According to PET-OMAD-S (machine-learned potential), sulvanite copper tantalum sulfide (on the lattice of Cu3TaSe4) has a Hill-averaged shear modulus G_H of 21.38 GPa, an E_Hill of 51.29 GPa, a C11 of 71.24 GPa, a C12 of 7.06 GPa, a C44 of 16.20 GPa and a Poisson's ratio (Hill) of 0.200.

At the MACE-MPA-0 (machine-learned potential) level, monoclinic PdFe2 [No. 15] shows a Hill-averaged shear modulus G_H of 38.73 GPa, an E_Hill of 106.8 GPa, a Poisson's ratio (Hill) of 0.378, a longitudinal sound velocity v_l (polycrystalline) of 4.680 km s⁻¹, an isotropic aggregate V_S of 2.074 km s⁻¹ and a Debye temperature from elastic wave velocities of 293.3 K.

According to PBE+D4, LiBaH3 [Pm-3m] has a Hill-averaged shear modulus G_H of 41.93 GPa, an E_Hill of 92.38 GPa, a C11 of 90.21 GPa, a C12 of 12.85 GPa and a C44 of 44.25 GPa.

According to DFT (PBEsol), ZnSnN2 [P3m1] has a Hill-averaged shear modulus G_H of 60.15 GPa, an E_Hill of 158.0 GPa, a C11 of 238.4 GPa, a C12 of 113.0 GPa, a C13 of 81.72 GPa and a C33 of 240.9 GPa.

According to MACE-MPA-0 (machine-learned potential), tetragonal BaSrIrO4 [No. 107] has a Hill-averaged shear modulus G_H of 46.95 GPa, an E_Hill of 123.8 GPa, a C11 of 171.0 GPa, a C12 of 83.42 GPa, a C13 of 75.24 GPa and a C33 of 212.2 GPa.

At the SevenNet-l3i5 (machine-learned potential) level, orthorhombic LaTaO4 (lanthanum tantalate) [No. 65] shows a Hill-averaged shear modulus G_H of 53.34 GPa and an E_Hill of 143.2 GPa.

According to PET-OMat-S (machine-learned potential), monoclinic Al8C3Sn3 [No. 12] has a Hill-averaged shear modulus G_H of 22.94 GPa, an E_Hill of 62.08 GPa, a Poisson's ratio (Hill) of 0.353, a longitudinal sound velocity v_l (polycrystalline) of 5.020 km s⁻¹, an isotropic aggregate V_S of 2.391 km s⁻¹ and a Debye temperature from elastic wave velocities of 305.7 K.

At the PET-MAD-S 1.6 (machine-learned potential) level, rhombohedral NbSi4C5 [No. 160] shows a Hill-averaged shear modulus G_H of 131.1 GPa, an E_Hill of 324.1 GPa, a C11 of 425.7 GPa, a C12 of 102.5 GPa, a C13 of 77.97 GPa and a C33 of 476.4 GPa.

According to MACE-MPA-0 (machine-learned potential), rhombohedral ordered Mg0.8Cd0.2S [No. 160] has a Hill-averaged shear modulus G_H of 18.27 GPa, an E_Hill of 49.40 GPa, a C11 of 86.47 GPa, a C12 of 43.42 GPa, a C13 of 37.02 GPa and a C33 of 91.27 GPa.

According to SevenNet-l3i5 (machine-learned potential), trigonal Ti3Mo3C4Si2 [No. 156] has a Hill-averaged shear modulus G_H of 77.82 GPa, an E_Hill of 208.2 GPa, a C11 of 314.1 GPa, a C12 of 145.4 GPa, a C13 of 173.3 GPa and a C33 of 315.1 GPa.

At the PET-OMAD-S (machine-learned potential) level, tetragonal Rb2Mg5Sn3 [No. 139] shows a Hill-averaged shear modulus G_H of 11.47 GPa, an E_Hill of 29.11 GPa, a C11 of 47.70 GPa, a C12 of -0.98 GPa, a C13 of 17.37 GPa and a C33 of 26.53 GPa.

According to PET-MAD-S 1.6 (machine-learned potential), orthorhombic Ba3Al2Pb2 [No. 71] has a Hill-averaged shear modulus G_H of 19.91 GPa, an E_Hill of 48.81 GPa, a Poisson's ratio (Hill) of 0.226, a longitudinal sound velocity v_l (polycrystalline) of 3.152 km s⁻¹, an isotropic aggregate V_S of 1.877 km s⁻¹ and a Debye temperature from elastic wave velocities of 185.7 K.

At the MACE-MPA-0 (machine-learned potential) level, trigonal CsAu3S2 [No. 164] shows a Hill-averaged shear modulus G_H of 3.23 GPa, an E_Hill of 8.78 GPa, a C11 of 15.59 GPa, a C12 of 9.12 GPa, a C13 of 7.80 GPa and a C33 of 13.87 GPa.

According to DFT (PBEsol), cubic Hf3N4 (hafnium(IV) nitride) [No. 220] has a Hill-averaged shear modulus G_H of 24.62 GPa, an E_Hill of 69.71 GPa, a C11 of 150.1 GPa, a C12 of 132.3 GPa and a C44 of 47.16 GPa.

According to rev-vdW-DF2, InSb (indium antimonide) has a Hill-averaged shear modulus G_H of 17.44 GPa, an E_Hill of 45.23 GPa, a C11 of 53.13 GPa, a C12 of 29.09 GPa, a C44 of 22.38 GPa and a Poisson's ratio (Hill) of 0.297. In experiments on InSb (F-43m), the shear modulus is 22.1 GPa (isotropic average of measured elastic constants), the Young's modulus is 61.9 GPa (zincblende, isotropic polycrystal average), the C11 is 66.69 GPa (300 K, ultrasound), the C12 is 36.7 GPa (single crystal, 298 K, adiabatic), the C44 is 30.2 GPa (cubic ZnS structure) and the Poisson's ratio is 0.298 (isotropic average of measured elastic constants).

According to MACE-MPA-0 (machine-learned potential), monoclinic Ta4NbCr3C4 [No. 6] has a Hill-averaged shear modulus G_H of 92.24 GPa, an E_Hill of 243.8 GPa, a Poisson's ratio (Hill) of 0.322, a longitudinal sound velocity v_l (polycrystalline) of 5.562 km s⁻¹, an isotropic aggregate V_S of 2.852 km s⁻¹ and a Debye temperature from elastic wave velocities of 410.3 K.